DFT results

zircon-type TaBO₄ by hybrid DFT (HSE06) => computed least direct gap 5.30 eV, density 8.05 g/cm³ [observed: density = 7.86 g/cm³ (behierite)]
KTlTe (P6₃/mmc) by hybrid DFT (HSE06) => computed least direct gap 0.46 eV
Cs2NaAgCl6 (I4/mmm) by HSEsol => computed least direct gap 1.41 eV, density 3.49 g/cm³, energy above competing phases 58 meV/atom
Li₂CO₃ (Cm) by hybrid DFT (HSE06) => computed least direct gap 7.26 eV [observed: Li2CO3 (C2/c): optical gap = 7.5 eV (roughly, between 7.1 and 7.6 eV by the onset's assumed shape, at 295 K, by reflection electron energy loss spectroscopy)]
Rb₂TlAuS₂ (C2/c) by hybrid DFT (HSE06) => computed least direct gap 2.55 eV
Sr5SnBr6 (C2/m) by hybrid DFT (HSE06) => computed least direct gap 0.67 eV
LuOF (P4₂/mmc) by hybrid DFT (HSE06) => computed least direct gap 6.82 eV
NaSbS2 (Cc) by hybrid DFT (HSE06) => computed least direct gap 1.50 eV [observed: NaSbS2 (alloy, Fm-3m): smallest direct gap = 2.0 eV (film, optical absorption)]
NaYBeF₆ (P-6) by hybrid DFT (HSE06) => computed least direct gap 9.16 eV
Sr₂CoSbO₆ (P-1) by r2SCAN+U => computed least direct gap 1.68 eV
CaV₂O₆ (C2/m) by hybrid DFT (HSE06) => computed least direct gap 4.44 eV
CsInI₂ (R-3m) by hybrid DFT (HSE06) => computed least direct gap 3.33 eV
CsLaF4 (P4mm) by hybrid DFT (HSE06) => computed least direct gap 8.18 eV
Li₂C₂O₄ (P-1) by hybrid DFT (HSE06) => computed least direct gap 5.39 eV
Li₄TiS₄ (I-42m) by hybrid DFT (HSE06) => computed least direct gap 3.91 eV
CsPS₃ (C222₁) by hybrid DFT (HSE06) => computed least direct gap 3.78 eV
RbLuHf₂O₆ (P-3m1) by hybrid DFT (HSE06) => computed least direct gap 5.73 eV, density 8.90 g/cm³, energy above competing phases 118 meV/atom
MnV2O7 (R-3) by DFT (r2SCAN) => computed least direct gap 2.53 eV
Ag₃Cu₃Au₂S₄ (R-3m) by r2SCANh => computed least direct gap 1.20 eV, density 7.19 g/cm³
FePtSb (F-43m) by DFT (PBE) => computed least direct gap 0.29 eV
Cs₂Pt₃Se₄ (R-3m) by HSEsol => computed least direct gap 2.52 eV, density 7.03 g/cm³, energy above competing phases -34 meV/atom
LiNO3 (R-3c) by hybrid DFT (HSE06) => computed least direct gap 5.68 eV, density 2.36 g/cm³, energy above competing phases -219 meV/atom [observed: density = 2.38 g/cm³ (hexagonal)]
Li2BrCl3 (R-3m) by hybrid DFT (HSE06) => computed least direct gap 2.96 eV
Na2Te (P63/mmc) by hybrid DFT (HSE06) => computed least direct gap 1.76 eV
Tl2PdSnS4 (I4/mcm) by hybrid DFT (HSE06) => computed least direct gap 1.74 eV
Cs₃Al₂H₅ (Cmmm) by hybrid DFT (HSE06) => computed least direct gap 0.87 eV, density 2.86 g/cm³, energy above competing phases 43 meV/atom
BaP₂O₆ (Pc) by hybrid DFT (HSE06) => computed least direct gap 7.23 eV
Li7Ag5Se6 (P1) by hybrid DFT (HSE06) => computed least direct gap 1.78 eV
RbInTe₃ (P2₁/c) by hybrid DFT (HSE06) => computed least direct gap 1.79 eV
Au₂CrO₄ (I4₁/amd) by r2SCAN+U => computed least direct gap 1.30 eV
(H₃O)MgF₃·6H₂O (P31c) by r2SCAN+D3 => computed least direct gap 5.97 eV
TbBi2O4I (P4/mmm) by hybrid DFT (HSE06) (remark: 4f levels left out) => computed least direct gap 2.75 eV